Compound & Space group & Case & Functional & Volume per atom [Å³ per atom] & observed \\
\hline
Rb2K2BeAs2 & R-3m, no. 166 & - & PET-OMAD-S (machine-learned potential) & 35.6 & - \\
Zr2AlSiGe & Imm2 & - & PBEsol & 17.3 & - \\
Mg2AgInSe4 & I-42m, no. 121 & +0.75% biaxial strain parallel to (100) & PBEsol & 26.8 & - \\
Mg4ZnGa & I422, no. 97 & - & PET-OMat-S (machine-learned potential) & 20.2 & - \\
tetragonal rutile SnO2 & - & -1% biaxial strain parallel to (110) & mBEEF & 12.0 & unstrained SnO2 (P42/mnm): volume = 11.91 Å³/atom (diffraction) \\
GaSe & C2/m, no. 12 & - & r²SCAN+D3(BJ) & 24.7 & GaSe (P63/mmc): volume = 24.13 Å³/atom (diffraction) \\
Ga2SiSe & I-42d & +0.5% biaxial strain in the (100) plane & PBEsol & 23.1 & - \\
InB4N3P2 & Imm2, no. 44 & - & PBEsol & 9.9 & - \\
γ'-MoC & P63/mmc, no. 194 & at 12 GPa & HISS & 9.8 & - \\
IrCuZnSn & I-4m2 & - & PET-OMAD-S (machine-learned potential) & 14.7 & - \\
BeCuP & P63mc, no. 186 & - & SevenNet-l3i5 (machine-learned potential) & 13.7 & - \\
Ca3As2P & P-62m, no. 189 & - & PBEsol & 24.7 & - \\